First-principles data

- Al4CuSi (I4_1/amd): DFT-PBEsol (remark: without LO-TO splitting) highest zone-center phonon frequency 356 cm-1
- CrMn2Pt (P4/mmm): PET-OMat-S (machine-learned potential) elastic constant C44 135.2 GPa, Poisson's ratio (Hill average) 0.158, longitudinal speed of sound in a polycrystal 4.897 km/s, transverse speed of sound in a polycrystal 3.123 km/s, elastic Debye temperature 428.2 K
- TiHfS2Se2 (P-3m1), at 6 GPa: r²SCAN+D3(BJ)+SOC density of states within about 0.2 eV of the Fermi level 0.148 states/eV per atom
- BeO (P42/mnm), +2% uniaxial strain along [110], other dimensions held: DFT-r2SCAN energy relative to the unstrained cell 3.461 meV/atom, uniaxial stress, positive in tension 7.717 GPa
- InGa3Sb4 (R3m): DFT (LDA) shear modulus (Hill average) 28.50 GPa, Young's modulus (Hill average) 72.36 GPa, elastic constant C11 92.56 GPa, elastic constant C12 33.49 GPa, elastic constant C13 29.00 GPa, elastic constant C33 102.7 GPa
- S2Se4Sn3 (P-3m1), (0001) in-plane biaxial strain of +3%: r²SCAN+rVV10 volume 26 Å³/atom
- Pb2SSe (P-4m2): DFT-PBEsol lowest optical phonon at the zone centre (negative if imaginary) -27.84 cm⁻¹
- Ti4C (Pm-3m): mBEEF density of states within about 0.4 eV of the Fermi level 1.351 states/eV per atom
- Co4RhTa (F-43m): MACE-MPA-0 (machine-learned potential) lowest optical phonon at the zone centre (negative if imaginary) 96.56 cm⁻¹
- Te (P3_121), under an applied pressure of 1 GPa: DFT-r2SCAN (remark: without LO-TO splitting) highest zone-center phonon frequency 138 cm-1; vs observed: Te (crystalline tellurium (helical chains), P3121) at ambient pressure: highest zone-centre phonon = 144 cm⁻¹ (Raman spectroscopy)
- C2TiW (R-3m): DFT-HSE06 calculated band gap 0.0 eV
- Al2CoSc (P4/mmm): PBEsol+DMFT largest lasting moment of a d shell in the paramagnet 0.388 μB, largest instantaneous moment of a d shell 1.491 μB, mass enhancement of the quasiparticles 1.386